DFT results

- Ca4MgTe2S3 (Imm2): MS-PBEl (remark: doubtful: the cell and its end members may not have kept one structure) mixing enthalpy with respect to Immm Ca4MgS5 and Immm Ca4MgTe5 75.14 meV per atom
- Ca2FeCo3Si2P2 (C2, monoclinic), (001)-plane biaxial strain: +2.4%: DFT (r2SCAN) lowest optical phonon frequency at Γ (imaginary shown as negative) 162.7 1/cm
- HfSi3C4 (Amm2, orthorhombic), at the lattice parameters of TiSi3C4: DFT (PBEsol) (remark: without LO-TO splitting) highest-frequency Γ mode without LO–TO splitting 895 1/cm
- SnSeS4 (P2/m, monoclinic), P = 8 GPa: optB88-vdW calculated electronic band gap 0.46 eV
- Si4C3Ge (P-43m), +0.5% biaxial strain in the (001) plane: PET-OMAD-S (machine-learned potential) strain energy E_s 0.541 meV per atom, mean biaxial stress (tension positive) 1.342 GPa
- Zr2GaN (R3m, rhombohedral): hybrid DFT (HSE06) mean density of states in a window of roughly ±0.2 eV centred on E_F 0.322 states/eV per atom, Fermi velocity averaged over the Fermi surface 5.339 10⁵ m/s
- YZn5 (F-43m, cubic): BLYP mean density of states in a window of roughly ±0.2 eV centred on E_F 0.436 states/eV per atom
- Ag2MnPbTe4 (I-42m): DFT (PBEsol) (remark: without LO-TO splitting) highest-frequency Γ mode without LO–TO splitting 230 1/cm
- Ti5Si (R32, rhombohedral): vdW-DF2 mean density of states in a window of roughly ±0.2 eV centred on E_F 1.044 states/eV per atom
- ZrAgAl2 (P4/mmm, tetragonal): EAM (force field) lowest optical phonon frequency at Γ (imaginary shown as negative) 91.24 1/cm
- CuAlSnSe4 (I-4, tetragonal), (001) in-plane biaxial strain of +2%, no out-of-plane cell relaxation: DFT (r2SCAN) lowest optical phonon frequency at Γ (imaginary shown as negative) 65.54 1/cm
- ScV3N4 (Cmmm): DFT (PBEsol) lowest optical phonon frequency at Γ (imaginary shown as negative) -132.2 1/cm
- ordered Ta0.5Nb0.5W5 (P-1, triclinic): hybrid DFT (HSE06) formation energy per atom -0.06 eV/atom
- alpha-gallium nitride: PBEsol+D4 calculated electronic band gap 1.99 eV; vs measured: band gap 3.4 eV (bulk)
- TaRuBi (F-43m): PET-MAD-S 1.6+D3(BJ) (machine-learned potential) bulk modulus B_0 190 GPa
- Ni2InSb (P-6m2, hexagonal): DFT (LDA) mean density of states in a window of roughly ±0.2 eV centred on E_F 0.526 states/eV per atom, Fermi velocity averaged over the Fermi surface 6.506 10⁵ m/s
- HfNiCuIn (F-43m), -2% biaxial strain in the (001) plane: DFT (PBEsol) average volume per atom 15.1 Å³ per atom
- MgZn3O4 (P-43m): DFT (PBEsol) calculated electronic band gap 1.28 eV; vs measured: Mg0.25Zn0.75O (alloy, wurtzite, P63mc): band gap 3.8 eV (film, 300 K, optical absorption)
- Ba2Y2Ag2SeS5 (Cm, monoclinic): MACE-MPA-0 (machine-learned potential) formation energy per atom -1.60 eV/atom
- RbKNaAs (P63mc, hexagonal): hybrid DFT (HSE06) mass density 2.668 g cm⁻³, avg. NN distance r_NN 3.333 Å, unit-cell parameter a 5.383 Å, c lattice constant 11.04 Å, average nearest-neighbor distance at the 3-coordinate As site 3.108 Å
- CoNiCu (P4mm, tetragonal): AM05 mean density of states in a window of roughly ±0.2 eV centred on E_F 1.135 states/eV per atom, electron spin polarization in an energy window around E_F -66.24 %, largest local magnetic moment (spin contribution) 1.671 μB
- SrPb2SnO (P4/mmm, tetragonal): DFT (PBEsol) Hill shear modulus 30.81 GPa, E_Hill 78.35 GPa, elastic modulus C11 104.5 GPa, elastic modulus C12 29.06 GPa, elastic modulus C13 30.70 GPa, elastic modulus C33 126.4 GPa
- SrZnPdGe2 (I-4m2, tetragonal): DFT (r2SCAN) out-of-plane (c-axis) ρλ product 12.60 10⁻¹⁶ Ω m²
- 3R-tungsten disulfide (R3m, rhombohedral): DD-r²SCANH calculated smallest direct gap 2.362 eV; vs measured: smallest direct gap 2.06 eV (3R, 77 K, A exciton transition energy, exciton binding not added)
- B2CO (I-42d, tetragonal), P = 10 GPa: DFT (PBEsol) average volume per atom 6.2 Å³ per atom
- AlTiSiN (P63mc, hexagonal): hybrid DFT (HSE06) mean density of states in a window of roughly ±0.2 eV centred on E_F 0.459 states/eV per atom
- TiZn2Sb (P4/mmm, tetragonal): BLYP formation energy per atom 0.00 eV/atom
- Cs2LiInF6 (P-3m1, trigonal): optB88-vdW lowest optical phonon frequency at Γ (imaginary shown as negative) 50.67 1/cm
- AgSc2AsSe2 (I-4m2), +3% uniaxial strain along [100]: revTPSS average volume per atom 27.6 Å³ per atom
- K4Pd2S3O3 (Cm, monoclinic): hybrid DFT (HSE06) average distance d_avg from O to the 2 nearest atoms 2.157 Å, average distance d_avg from S to the 2 nearest atoms 2.367 Å
- CsCu2BiCl6 (R-3, rhombohedral): hybrid DFT (HSE06) calculated electronic band gap 3.49 eV
- Ba2Mg2SeS3 (Pmm2, orthorhombic): optB88-vdW calculated electronic band gap 2.38 eV